First-principles data

Compound, Space group, Case, experimental value, Theory, Remark, Result
ZrHf₃Se₈, P2/m, "2D sheet, 2 ML", -, optB88-vdW, -, VBM depth below vacuum 5.7 eV
PdSeS, P21/c, "(001) surface, 5.8 Å film", -, PBEsol, -, VBM depth below vacuum 5.3 eV
AgCo, -, "slab model of the (112̄0) surface, about 8 Å thick, with palladium in place of the outermost silver", -, PBEsol, -, work function Φ 4.6 eV
CdCl₂, R3̄m, -, "formation enthalpy -389 kJ/mol, or -1.344 eV/atom (298 K)", LDA, -, heat of formation -1.3 eV atom⁻¹
SiGe, Imm2, -, -, PET-OMat-S (machine-learned potential), -, average volume per atom 22 Å^3/atom
ScAlN2, P-4m2, -, -, PBE, -, static εr 11
Ge₃Si₃N₈, P6̄, -, -, PBEsol, -, unit-cell parameter a 7.833 Å; lattice parameter c 2.994 Å
TiZr₃HfN₅, R3m, "substitutional carbon impurity at the nitrogen site (site 1 of 5), 6.67% C-doped", -, r2SCAN, -, density of electronic states g(E) within roughly 0.4 eV on either side of the Fermi level 0.334 states/eV per atom
TaNb₂TiC₄, P2/m, "neutral niobium monovacancy (site 1 of 2), 32-atom supercell, elemental reference states", -, MACE-MPA-0 (machine-learned potential), -, energy of formation 5.2 eV
WMoSe4, C2/m, "sheet, 2 layers", -, PBE+D3(BJ), -, mean nearest-neighbour (NN) spacing 2.531 Å; height difference Δz between the highest and lowest atoms 9.750 Å; average layer spacing d_avg 6.390 Å
zincblende AlAs, -, "substitutional silicon impurity at the aluminum site, sublattice concentration 1/16", -, HSEsol, doubtful, net spin magnetic moment per cell 0.000 μB; largest local magnetic moment (spin contribution) 0.000 μB
MnCdSeTe, R3m, -, -, PET-OMat-S (machine-learned potential), not the ground state, c44 10.53 GPa
D03 AlCu₃, -, -, -, LDA, "doubtful: the k-mesh, or the interpolation on it, may be too coarse", density of electronic states g(E) within roughly 0.4 eV on either side of the Fermi level 0.265 states/eV per atom
CaSiGe, R3m, -, -, r2SCAN, -, density of electronic states g(E) within roughly 0.4 eV on either side of the Fermi level 0.221 states/eV per atom; ΔE_mix vs. R3̄m CaSi₂ and R3̄m CaGe₂ 11.62 meV/atom
hexagonal FeSe(112̄0) slab, -, d_slab = 5.7 Å, -, PBE, -, net magnetic moment μ 0.9 μB per atom
LaB₆, Pm3̄m, "neutral boron monovacancy, supercell of 28 atoms", -, r2SCAN, -, mean outward displacement of first-shell atoms from the defect site -0.010 Å; maximum host-atom displacement 0.029 Å
Al₄ZnMgO₈, F4̄3m, -, -, PBEsol, -, me* 0.36 m0
WVSi₄, C2/m, -, -, SevenNet-l3i5 (machine-learned potential), without LO-TO splitting, highest Γ-point phonon frequency 432 cm^-1
WMo, Cmmm, "(100) surface, 7.8 Å film", -, PBEsol, "doubtful: the k-mesh, or the interpolation on it, may be too coarse", density of electronic states g(E) within roughly 0.2 eV on either side of the Fermi level 1.299 states/eV per atom
Al₂VSc(110) slab, Pmmm, d_slab = 9.1 Å, -, RPBE, -, density of electronic states g(E) within roughly 0.2 eV on either side of the Fermi level 1.198 states/eV per atom
Sn₂KAsBr₂, P6̄m2, -, -, PBE, without LO-TO splitting, highest Γ-point phonon frequency 155 cm^-1
orthorhombic Sr₂Si, -, -, "a = 8.13, b = 5.16, c = 9.54 Å (diffraction, on the paper's own axes)", PBE, -, unit-cell parameter a 8.129 Å; cell parameter along the b axis 5.151 Å; lattice parameter c 9.608 Å; mass density 3.357 g/cm^3; mean nearest-neighbour (NN) spacing 3.208 Å; minimum interatomic distance 3.183 Å
MoGeSi, I4mm, -, -, PET-MAD-S 1.6 (machine-learned potential), -, lowest ω_opt(Γ) (< 0 if imaginary) 198.7 cm^-1
GeSi₂, P3m1, -, -, r2SCAN, -, unit-cell parameter a 3.896 Å; lattice parameter c 9.535 Å; mass density 3.412 g/cm^3; mean nearest-neighbour (NN) spacing 2.375 Å; minimum pair distance r_min (H atoms omitted) 2.352 Å